Mn2AsCl [P-6m2, No. 187]; PBE; calculated band gap: 0.61 eV
TiPI [P3m1, No. 156], at 1 GPa; HSE06; calculated band gap: 1.38 eV
fluorite-type SnO2 [Fm-3m]; LDA; calculated band gap: 0.36 eV [expt.: SnO2 (rutile, P42/mnm): band gap 3.8 eV (powder, UV-vis-NIR diffuse reflectance)]
Ca2ZrTiO6 [Fm-3m, No. 225]; vdW-DF; calculated band gap: 2.41 eV
TiSn2S6 [P-3m1, No. 164]; B3LYP; calculated band gap: 1.57 eV
CuAu-I-type PtMn, +1% equibiaxial strain in (110), other strain components zero; r²SCAN (remark: not the ground state); calculated band gap: 0.00 eV [expt.: unstrained PtMn (P4/mmm): band gap 0 eV (metallic, no gap)]
Ge3Si [Cm], +1.5% biaxial strain in the (001) plane; PBE+rVV10L (remark: doubtful: the gap is so narrow that the bands may be crossed or inverted); calculated band gap: 0.05 eV
Ca2TiSnO6 [Pmm2]; PBE; calculated band gap: 2.61 eV